TaNbS2Se2, ultrathin sheet, ε_biax = +0.8% in plane by r²SCAN => N(E) within ~0.2 eV of EF 0.485 states/eV per atom
Mg2TiSiO6 (space group R3), -2.4% uniaxial strain along [0001] by GGA-PBEsol => V/N 9.3 Å^3/atom
Y2ScAlN4 (space group No. 166) by PET-OMAD-S (machine-learned potential) => formation energy from the elements -1.67 eV atom⁻¹
GeTiO4 (space group No. 4) by GGA-PBE => formation energy from the elements -2.33 eV atom⁻¹
cubic titanium monocarbide by DFT-LDA => V/N 9.7 Å^3/atom [lab value: volume 10.13 Å³/atom (diffraction)]
Sc2GaAlO6 (space group No. 187) by GLLB-SC => hole effective mass (harmonic mean over directions) 1.250 m0
Mn2Ir4HgGe (space group No. 166), in the Mn2Co4HgGe lattice by GGA-PBE => magnetic moment per atom 1.01 μB/atom
Cd2BiAsSe6 (space group P31m) by revPBE => N(E) within ~0.2 eV of EF 0.692 states/eV per atom
Hf2ZrTi2O10 (space group No. 160) by GGA-PBEsol => hole effective mass (harmonic mean over directions) 0.768 m0
Pt2NiAg2Cu7 (space group No. 47) by SevenNet-0 (machine-learned potential) => formation energy from the elements -0.01 eV atom⁻¹
Ge11Si3 (space group No. 8) by DFT-LDA => CBM effective mass 0.13 m0
AuLi5Cl6 (space group No. 146), uniaxially strained by -1.2% along [0001] by GGA-PBE => V/N 21.8 Å^3/atom